When AgCsCl2 (Cmcm) is measured, the volume is 29.84 Å³/atom (diffraction). We ran PBEsol on AgCsCl2 in P4/mbm and found that its average volume per atom is 32.6 A^3/atom. In the lab, CoRbO2 (orthorhombic, Pbca) shows a density of 4.46 g/cm³ (powder, directly measured, not X-ray density). We ran r²SCAN on CoRbO2 in Cmcm and found that its crystal density is 3.75 g/cm^3, its energy relative to competing phases is 13 meV atom⁻¹ and its cohesive energy is 4.22 eV per atom. We ran r²SCAN+rVV10 on NbCoSe2 in P21/c and found that its net spin moment is 0.00 μB/atom. When TiCo2Cl7 in P2/c is calculated with r²SCAN+U+rVV10 (remark: the magnetic order is undecided), the net spin moment is 0.30 μB/atom. In experiments on Mg2(PO4)(OH) (holtedahlite, P31m), the density is 2.94 g/cm³ (measured specific gravity, natural sample). When Mg2(PO4)(OH) in P-1 is calculated with PBE, the crystal density is 2.64 g/cm^3, the energy relative to competing phases is 7 meV atom⁻¹ and the cohesive energy is 5.07 eV per atom. Measurements on CaB2O4 (calciborite, Pccn) find a density of 2.88 g/cm³ (measured specific gravity). We ran HSE06 on CaB2O4 in P21/c and found that its theoretical smallest valence-to-conduction band separation at the same k-point is 8.40 eV and its crystal density is 3.33 g/cm^3. When Os4YLaB4 in F222 is calculated with r²SCAN, the bulk elastic modulus is 204 GPa. When FeCo3B4 in Pmm2 is calculated with r²SCAN, the net spin moment is 0.03 μB/atom. When Ra2BiCuSe4 in Cmc21 is calculated with r²SCAN+rVV10, the average volume per atom is 30.5 A^3/atom. We ran r²SCAN on Re2BaC2 in I4/mmm and found that its average volume per atom is 17.9 A^3/atom. When Pd2SrKGe2 in P21 is calculated with r²SCAN, the formation enthalpy is -0.54 eV per atom. We ran r²SCAN on LiCuF6 in R-3 and found that its net spin moment is 0.00 μB/atom. We ran r²SCAN on Pa2SrO6 in P-3m1 and found that its crystal density is 8.50 g/cm^3, its energy relative to competing phases is -100 meV atom⁻¹ and its cohesive energy is 7.35 eV per atom. When Ti2GdNaO6 in Pmn21 is calculated with r²SCAN+U, the crystal density is 5.55 g/cm^3. When Be4MnSc in F-43m (NSP calculation) is calculated with r²SCAN, the bulk elastic modulus is 134 GPa. When Zn14Cu3Y2 in R-3m (NSP calculation) is calculated with r²SCAN, the crystal density is 7.48 g/cm^3, the cohesive energy is 2.43 eV per atom and the total DOS at the Fermi energy is 0.34 per eV per atom. When Li2MoSn6 in I4/m is calculated with r²SCAN, the formation enthalpy is -0.03 eV per atom. When Pd3TlSe5 in P31m is calculated with r²SCAN, the net spin moment is 0.00 μB/atom. We ran r²SCAN on IrUCP in P4/nmm and found that its net spin moment is 0.00 μB/atom. We ran PBEsol, at 300 K with vibrations on PbPt7PdRu in I4/mmm and found that its mean atomic volume at T = 300 K from the PBEsol functional with lattice vibrations is 15.64 A^3/atom. When Na4TeO5 in P-1 is calculated with PBE, the formation enthalpy is -1.51 eV per atom. We ran a learned potential, on a structure that the potential relaxed and DFT didn't on ZrNiCu4 in F-43m and found that its volume of the MLFF-optimized structure without DFT optimization is 13.06 A^3/atom, its E_f (MLIP energy and geometry, not DFT-relaxed) is -0.144 eV per atom and its ML-potential decomposition energy (negative if stable, structure relaxed by the potential and not by DFT) is 35 meV atom⁻¹. When Ga2Co4FeW in I41/amd is calculated with r²SCAN, the crystal density is 10.59 g/cm^3, the energy relative to competing phases is 21 meV atom⁻¹, the cohesive energy is 4.80 eV per atom and the total DOS at the Fermi energy is 0.36 per eV per atom. When CrRb4Te3 in Cmcm is calculated with r²SCAN, the max. atomic moment is 3.59 μB, the μ_0M is 0.00 T and the energetic preference for ferromagnetism over the lowest-lying alternative ordering is 0.0 meV per magnetic atom.